First-principles data

Ni₃SiO₅ (P1̄, #2) by r2SCAN+U (remark: the magnetic order is undecided) → net magnetization 0.11 μB/atom
Hf₂Zr₂Mn₆InGa (R3̄m, #166) by r²SCAN → bulk modulus 93 GPa
RuVO₄ (I4₁md, #109) by r2SCAN+U → maximum local magnetic moment 0.97 μ_B, μ_0M 0.20 T, absolute value of the spin polarization at E_F 46 %, energetic preference for ferromagnetism over the lowest-lying alternative ordering -44 meV per magnetic atom
Tl₃FeI₅ (Pma2, #28) by r2SCAN+U+rVV10 → calculated E_g^dir 1.30 eV
beta-SeO₂ by AFQMC on cohesion (against r2SCAN+rVV10) → ΔE_coh (AFQMC − DFT) -0.14 eV atom⁻¹
Li₂TaO₃ (Pmc2₁, #26) by r²SCAN → volume 9.3 Å3/atom
Sc2ZrO5 (P-1) by r²SCAN → density 4.60 g/cm^3, formation energy with respect to competing phases 65 meV atom⁻¹, E_coh per atom 7.24 eV atom⁻¹
GaAl3N4 (Pm) by HSE06 → formation energy per atom -1.27 eV atom⁻¹
pyrochlore Cd₂Ru₂O₇, (110) surface by r²SCAN → surface energy σ 1.32 J/m2
SnNbO₃ (C2/c, #15) by r2SCAN+rVV10 → volume 14.5 Å3/atom
La₃Y₂Si₅ (Cmcm, #63) by r²SCAN → density 5.03 g/cm^3, formation energy with respect to competing phases 30 meV atom⁻¹, E_coh per atom 5.15 eV atom⁻¹, density of states at the Fermi level 0.47 per eV per atom
KMo3O8 (C2/c) by r2SCAN+U → net magnetization 0.00 μB/atom
Mn₂Rh₂S₅ (C2/m, #12) by r2SCAN+rVV10 → density 5.07 g/cm^3, formation energy with respect to competing phases 65 meV atom⁻¹, E_coh per atom 4.56 eV atom⁻¹, density of states at the Fermi level 0.16 per eV per atom
NaMgPS4 (I-4) by HSE06 → calculated band gap E_g 4.05 eV
LaMoN3 (Pna21), (100) surface by r²SCAN → surface energy σ 0.85 J/m2
NaGaTe₂ (I4̄2d, #122) by HSE06 → calculated band gap E_g 2.32 eV
Ni₂HfO₅ (Pbam, #55) by HSE06 → calculated band gap E_g 1.96 eV
FeNi₄ (I4/m, #87) by r²SCAN → bulk modulus 211 GPa
Ti2OSe2 (P-3m1) by r2SCAN+rVV10 → density 5.27 g/cm^3, formation energy with respect to competing phases 143 meV atom⁻¹, E_coh per atom 5.47 eV atom⁻¹, density of states at the Fermi level 0.74 per eV per atom
Bi₂Tc₂O₇ (Ima2, #46) by r²SCAN → energy lowering from the trial's own spin structure to the most stable one found, whether collinear or non-collinear 0.0 meV per magnetic atom, energy lowering due to spin noncollinearity with the structure frozen 0.0 meV per magnetic atom, stabilisation energy of non-collinear magnetic order with respect to the lowest-energy collinear order 0.0 meV per magnetic atom, noncoplanar energy gain ΔE vs. the lowest collinear or coplanar spin arrangement 0.0 meV per magnetic atom, energy of the FM state above the lowest magnetic order (collinear or noncollinear) 128 meV per magnetic atom, net magnetization after relaxing the spin orientations 0.00 T
Li₅Mn₇O₁₆ (P2/m, #10) by harmonic phonons (r2SCAN+U, with PBEsol+U's Born charges) → lowest optical phonon frequency at Γ from r2SCAN+U (negative if imaginary) 117 1/cm, highest zone-centre mode frequency from r²SCAN+U, neglecting LO–TO splitting 692 1/cm, lowest phonon frequency at cell-doubling wave vectors (r2SCAN+U, negative if imaginary) 50 1/cm, lowest phonon frequency ω_min in r2SCAN+U (negative if imaginary, otherwise set to 0) 0 1/cm, highest lattice vibrational frequency from r2SCAN with a Hubbard U correction 735 1/cm, ⟨ω_ph⟩ (r2SCAN+U) 430 1/cm
Ba₂MnF₇ (Immm, #71) by r2SCAN+U → formation energy per atom -3.54 eV atom⁻¹
AuInHfF₆ (Fmmm, #69) by r²SCAN → volume 15.4 Å3/atom
CaMg₃Cd₂Bi₂Sb₂ (P2/m, #10) by r²SCAN → calculated band gap E_g 0.00 eV
ZnHfN (Pmm2) by r²SCAN → density 11.14 g/cm^3, formation energy with respect to competing phases 73 meV atom⁻¹, E_coh per atom 5.41 eV atom⁻¹, density of states at the Fermi level 0.19 per eV per atom
Tb₂FeNiC₂ (P4₂/mcm, #132) by r²SCAN → volume 15.5 Å3/atom
Au₃IrOF₄ (Cmmm, #65) by r²SCAN → volume 18.6 Å3/atom
Ga₂Mo₃O₁₂ (I4̄2d, #122) by r2SCAN+U → calculated band gap E_g 3.61 eV
In₂V₃Mo₆S₁₈ (P1̄, #2), double counting: fixed, bands: pbesol, kelvin: 600 by PBEsol+DMFT at 600 K with a fixed double counting → magnetic-ion contribution to the states at the poorer edge of the DMFT gap (0 if there is no gap or a wide band sets it) 0.00 %
Ag(BF₄)F (P4/n, #85) by r2SCANh → calculated band gap E_g 2.26 eV
LaSc3O6 (P63/mmc) by r²SCAN → volume 12.7 Å3/atom
Y2O3 (R-3c), no spin by r²SCAN → density 5.15 g/cm^3, E_coh per atom 7.17 eV atom⁻¹ [experiment: Y2O3 (Ia-3): cohesive energy = 7.21 eV per atom (with the zero-point motion left in, extrapolated to 0 K, from enthalpies of formation and atomisation); Y2O3 (cubic, Ia-3): density = 5 g/cm³]